Simulation summary

crystal & space group & system & functional & remark & result & experimental value \\
\hline
Sc5ZrP6(010) & C2/m, no. 12 & thickness t = 11.1 Å & vdW-DF-cx & doubtful: it includes the strain energy of another functional's geometry & E_surf 1.9 J m-2 & - \\
rocksalt thorium monocarbide(001) & - & thickness t = 5.3 Å & r2SCAN meta-GGA & - & electronic DOS in a window of about ±0.2 eV centered on the Fermi energy 0.230 states/eV per atom & - \\
La2AsTe & P4/mmm, no. 123 & neutral antisite Te on the As sublattice, 32-atom supercell & OFR2 & doubtful & electronic DOS in a window of about ±0.4 eV centered on the Fermi energy 0.524 states/eV per atom & - \\
K2HgSeTe(010) & P2_1/m, no. 11 & thickness t = 9.1 Å & HSE06 hybrid DFT & - & average nearest-neighbor distance 2.801 angstrom; film thickness measured between the outermost atomic centers 7.418 angstrom; smallest interatomic separation 2.404 angstrom & - \\
KAlTi2O6 & C2/c & - & MACE-MPA-0 (machine-learned potential) & - & formation energy from the elements -3.0 eV atom⁻¹ & - \\
Sr2AgZn(110) & P4/mmm, no. 123 & thickness t = 8.2 Å & HSE06 hybrid DFT & - & WF 2.7 eV & - \\
BiSeI (bismuth selenoiodide) & Pnma, no. 62 & (010) face, thickness t = 4.2 Å & HSE06@PBE & - & computed minimum direct energy gap 2.858 eV & BiSeI (Pnma): smallest direct gap 1.39 eV (film, room-temperature photoluminescence peak) \\
Ba2H2Br3Cl & Pm & - & evGW@r2SCAN & - & computed band-gap energy 7.9 eV & - \\
Sr5N2S2 & C2/m & (010) surface, 7.3 Å film & PET-OMAD-S (machine-learned potential) & - & E_surf 0.6 J m-2 & - \\
Cs2Te3(100) & Immm, no. 71 & thickness t = 4.4 Å & DFT-LDA & - & electron affinity 2.6 eV & - \\
Ca2W2N5 & C2/m & (001) surface, 11.4 Å film & r2SCAN+D3(BJ) & - & computed band-gap energy 0.0 eV & - \\
Ga2AlNAs2 & Cm, no. 8 & - & GGA-PBEsol & - & electronic DOS in a window of about ±0.2 eV centered on the Fermi energy 0.035 states/eV per atom; polycrystalline shear modulus in the Voigt-Reuss-Hill approximation 50.62 GPa; E_Hill 128.0 GPa; isotropic Poisson ratio (VRH) 0.265; polycrystalline longitudinal sound velocity 5.602 km s⁻¹; transverse wave speed cT in a polycrystalline solid 3.170 km s⁻¹ & - \\
PrCoGe3 & I4mm & - & HSE06 hybrid DFT & - & electronic DOS in a window of about ±0.2 eV centered on the Fermi energy 0.270 states/eV per atom; spin polarization near EF 4.01 %; maximum local spin moment 2.016 Bohr magnetons & - \\
Ag2HgBr4 (silver tetrabromomercurate) & I-42m, no. 121 & (101) face, thickness t = 16.1 Å & HISS & - & electron affinity 4.8 eV & - \\
BaLaNO & Pca2_1, no. 29 & neutral vacancy on the La sublattice, 32-atom supercell, elemental reference states & HSE06 hybrid DFT & - & formation energy E_f 8.3 eV & - \\
Ti3VAl2N2 & P3m1, no. 156 & - & PET-MAD-S 1.6 (machine-learned potential) & - & cell volume per atom 13 Å³ per atom & - \\
Pt5SSe8Te & P3m1, no. 156 & neutral antisite Se on the Pt sublattice (site 1 of 5), 45-atom supercell & r2SCAN+D3(BJ) & - & electronic DOS in a window of about ±0.4 eV centered on the Fermi energy 0.227 states/eV per atom & - \\
Ag2MnSbSe4 & Pmn2_1, no. 31 & neutral vacancy on the Se sublattice (site 1 of 3), 32-atom supercell, elemental reference states & r2SCAN+rVV10 & doubtful: it includes the strain energy of another functional's geometry & formation energy E_f 0.8 eV & - \\
Hf2RuPdBi2 & I-42d, no. 122 & - & PET-OMat-S (machine-learned potential) & - & cell volume per atom 22 Å³ per atom & - \\
Ga2AsSb & P1 & Ge substituting for Ga (site 8 of 8), 1 in 16 & GGA-PBEsol & doubtful & substitution energy 0.9 eV & - \\
TiNbGe(10-10) & P-62m, no. 189 & thickness t = 17.8 Å & r2SCAN meta-GGA & - & WF 4.2 eV & - \\
ScTaS4 & P2/m, no. 10 & atomically thin sheet, 2-layer-thick film & r2SCAN-L & - & electron affinity 5.9 eV & - \\
NbNiTe5 & Cmcm & sheet, 2 layers & HSE06+D3(BJ) & - & WF 4.9 eV & - \\
ZrTiO4 (zirconium titanate) & C2/m, no. 12 & - & r2SCAN meta-GGA & - & cell volume per atom 13 Å³ per atom & - \\